DFT results

- Mg2Pt3Pd8 (space group P-1, no. 2): PBEsol electronic DOS in a window of about ±0.4 eV centered on the Fermi energy 1.075 states/eV per atom, polycrystalline shear modulus in the Voigt-Reuss-Hill approximation 65.10 GPa, isotropic Young's modulus in the Voigt–Reuss–Hill (VRH) scheme 175.0 GPa, polycrystalline Poisson's ratio ν (Hill average) 0.344, longitudinal sound velocity vl (polycrystalline) 4.625 km s⁻¹, speed of sound (shear waves, polycrystal) 2.256 km s⁻¹
- CsK2At3 (10-10) (space group P-3m1, no. 164), 13.5 Å film: PET-MAD-S 1.6+D3(BJ) (machine-learned potential) surface energy γ 0.28 J/m2
- PdAu2Sn2 (space group C2/c), (001) surface, 9.8 Å film: rev-vdW-DF2 (remark: doubtful: it includes the strain energy of another functional's geometry) surface energy γ 0.89 J/m2
- ZrCl (zirconium monochloride), 2D sheet: PBEsol vacuum work function 4.43 eV
- Sc2V2GeSi (space group P4mm, no. 99), neutral Sc-on-vanadium antisite, 24-atom cell, from the pure elements: PET-OMat-S (machine-learned potential) E_form 0.47 eV
- NiAu4Cu5 (space group P4/mmm), (101) surface, 11.0 Å film: r2SCAN vacuum work function 4.82 eV
- Mo3B2 (space group P4/mbm, no. 127), Mo-site Rh (6-fold site), 1 in 18: r2SCAN electronic DOS in a window of about ±0.4 eV centered on the Fermi energy 0.482 states/eV per atom
- Na2LiCoH6 (space group Fm-3m, no. 225): HSE06 calculated smallest direct gap 4.603 eV
- LaAl3Ge2 (space group P63/mmc, no. 194), Al-site Cd (7-fold site), 1 in 18: rev-vdW-DF2 electronic DOS in a window of about ±0.4 eV centered on the Fermi energy 0.427 states/eV per atom
- wurtz-stannite MgCu2SiS4, Mg-site Cd, 1 in 4: r2SCAN lattice parameter along the a axis 7.555 Å, lattice parameter b 6.417 Å, c 6.187 Å, ⟨d⟩ from the doped site to its 4 NNs 2.542 Å, relative variation of the volume per atom 1.044 %
- MgLaCu2Al (100) (space group I-4m2, no. 119), 6.2 Å film: PBEsol surface energy γ 1.21 J/m2
- L21 NbCo2Al (110), 4.2 Å film: HSE06 (remark: doubtful) vacuum work function 4.58 eV
- delafossite copper gallium oxide (space group R-3m, no. 166), Cu-site Mn, 14.3% Mn: PBEsol total magnetization of the cell 4.074 μB, largest local magnetic moment (spin contribution) 3.422 μB
- Ba2La2CoTe2O12 (space group R-3, no. 148): PBEsol largest local magnetic moment (spin contribution) 2.496 μB; vs experimental value: ordered moment 0.63 μB (for Co, 1.6 K, powder neutron diffraction)
- MgCu2O3 (space group Pmmn, no. 59), O-site As (4-fold site), 1 in 24: HSE12 electronic DOS in a window of about ±0.4 eV centered on the Fermi energy 0.165 states/eV per atom
- Hf2N2Se (space group P63/mmc, no. 194): PBEsol (remark: without LO-TO splitting) highest optical phonon frequency at Γ 624 cm^-1